Calculated properties

Experiment gives Co2MnSi (Fm-3m) a saturation moment per atom of 1.27 μB (full-Heusler, bulk). Heusler Co2MnSi was studied in PBE, where its net magnetization equals 1.25 μB per atom.
Ga(SO4)F (space group Cm, monoclinic) was studied in r2SCAN+rVV10, where its total (electronic + ionic) dielectric constant equals 5.3.
Bi2NiMnO6 (space group R3, rhombohedral) was studied in r2SCAN+U, where its E_AFM − EFM at the same geometry equals 20.9 meV per magnetic atom, its shift in FM stabilisation energy relative to antiparallel order for each 1% of volume expansion equals -0.13 meV per magnetic atom, its volume expansion with ferromagnetically aligned spins relative to antiferromagnetically aligned spins equals -0.03 % and its ratio of local moment magnitudes in the ferromagnetic state to those in the antiferromagnetic state equals 1.02.
Within r²SCAN, V4FeIrSi2 (space group Pm, monoclinic) is found to have a volume of 12.6 Å3/atom.
Measurements on NaVO2 (C2/m) find an ordered moment of 0.98 μB (powder, for V). NaVO2 (space group P3m1) was studied in r²SCAN, where its maximum local moment m_max equals 1.47 μB, its Js equals 0.00 T and its energy of the lowest non-ferromagnetic order relative to the ferromagnetic state equals -47 meV per magnetic atom.
Within r2SCAN+rVV10, NpTeSe (space group Immm, orthorhombic) is found to have a shear elastic modulus of 36 GPa and an E of 89 GPa.
Within r2SCAN+rVV10, Na2Mg3C6Cl8 (space group P-3m1) is found to have a ΔHf of -1.48 eV per atom.
NiF3 (space group R-3) (double counting: following, kelvin: 600) was studied in PBEsol+DMFT at 600 K with no U on the anions, where its magnetic-ion character at the poorer band edge in DMFT, set to 0 if gapless or if a wide band determines the gap equals 7 %.